DFT results

| compound | symmetry | case | experimental value | method | remark | result |
|---|---|---|---|---|---|---|
| Co2Si5 | P4/mmm | - | - | GGA-PBE | - | volume 13.4 Å³ per atom |
| ordered Si0.25Ge0.75 | P-4m2 | - | - | HSE06 | - | calculated band gap 0.93 eV |
| brucite (MgH2O2) | - | +4.5% shear deformation between [0001] and [1-100] | - | MACE-MPA-0+D3(BJ) (machine-learned potential) | - | energy relative to the unstrained cell 1.501 meV/atom; shear stress 1.228 GPa |
| Zr3Al3C5 | P6_3/mmc | uniaxial strain ε = +3% along [0001] | unstrained Zr3Al3C5 (P63/mmc): a = 3.347, c = 27.642 Å (powder, X-ray diffraction), density = 5.02 g/cm³ (ceramic) | GGA-PBEsol | - | lattice constant a 3.317 Å; lattice constant c 28.28 Å; density 5.109 g/cm³; mean distance to the nearest neighbour 2.146 Å; shortest distance from Zr to its first shell of neighbours 2.301 Å; longest distance from Zr to its first shell of neighbours 2.484 Å |
| gamma-WO3 | - | under biaxial strain of -0.8% in the (001) plane | - | GGA-PBEsol | - | longest distance from W to its first shell of neighbours 2.108 Å; strain normal to the (001) plane 0.394 % |
| AlBNP | P3m1 | under biaxial strain of -3% in the (0001) plane | - | PET-OMat-S (machine-learned potential) | - | volume 11.1 Å³ per atom |
| Na4GeO3 | Cc | keeping the Na4SnO3 lattice | - | r2SCAN+D3(BJ) | - | calculated smallest direct gap 2.304 eV |
| body-centered tetragonal ZnO | - | under biaxial strain of +1% in the (001) plane | unstrained ZnO (zincite, P63mc): density = 5.7 g/cm³ | GGA-PBEsol | - | lattice constant a 5.583 Å; lattice constant c 3.215 Å; density 5.394 g/cm³; mean distance to the nearest neighbour 1.947 Å; shortest distance from Zn to its first shell of neighbours 1.947 Å; longest distance from Zn to its first shell of neighbours 2.015 Å |
| AgBiPI | Pm | at 1.5 GPa | - | PET-MAD-S 1.6 (machine-learned potential) | - | volume 26.7 Å³ per atom |
| NbSiC2 | P6_3mc | - | - | MACE-MPA-0 (machine-learned potential) | - | volume 12.8 Å³ per atom |
| Cr2PBi | P-6m2 | - | - | GGA-PBE | - | density of states within about 0.2 eV of the Fermi level 0.539 states/eV per atom; mean Fermi velocity 3.563 10⁵ m/s; spin polarisation near the Fermi level 4.04 %; largest spin moment on one atom 2.877 μB |
| ordered SnGe1.5Si0.5N4 | C2 | +3.6% biaxial strain in (001), no Poisson relaxation | - | PBE+D3 | - | calculated band gap 0.52 eV |
| Cd3Be3S5Se | Cm | - | - | PET-OMat-S (machine-learned potential) | - | bulk modulus 64 GPa |
| Pb3Hf2O7 | I4/mmm | - | - | GGA-PBEsol | - | volume 14.6 Å³ per atom |
| Mn2PI | Cm | uniaxial strain ε = -2% along [100] | - | SevenNet-0 (machine-learned potential) | doubtful | volume 21.1 Å³ per atom |
| hexagonal WC | P-6m2 | keeping the WN lattice | unstrained WC (hexagonal, P-6m2): bulk modulus = 439 GPa | GGA-PBEsol | - | bulk modulus 447 GPa |
| ordered Sr0.5Ba0.5ZrO3 | P4/mmm | - | - | r²SCAN | - | volume 14.6 Å³ per atom |
| ordered CrP0.5As0.5 | P-6m2 | at 1.5 gigapascals | - | optB88-vdW | - | density of states within about 0.2 eV of the Fermi level 0.631 states/eV per atom; spin polarisation near the Fermi level 24.50 %; largest spin moment on one atom 2.190 μB |
| Ta8C5 | R-3m | uniaxial strain ε = +3% along [0001] | - | LDA | - | density of states within about 0.4 eV of the Fermi level 0.441 states/eV per atom |
| In2GaSb3 | I-4m2 | - | - | r²SCAN | - | formation energy -0.22 eV per atom |
| SnCd3Se2Te2 | C2/m | keeping the SnGe3Se2Te2 lattice | - | r²SCAN | - | mean distance to the nearest neighbour 2.881 Å; mean distance from the Cd site to its 6 nearest neighbours 2.946 Å |
| In2GaAl3Sb6 | Cm | - | - | PET-MAD-S 1.6 (machine-learned potential) | - | volume 31.1 Å³ per atom |
| In3Al3N5P | P3m1 | - | - | GGA-PBEsol | - | volume 14.4 Å³ per atom |
| LuGaAl2O6 | R3 | under biaxial strain of +2.4% in the (10-10) plane | - | LAK | - | electron effective mass 0.38 electron masses |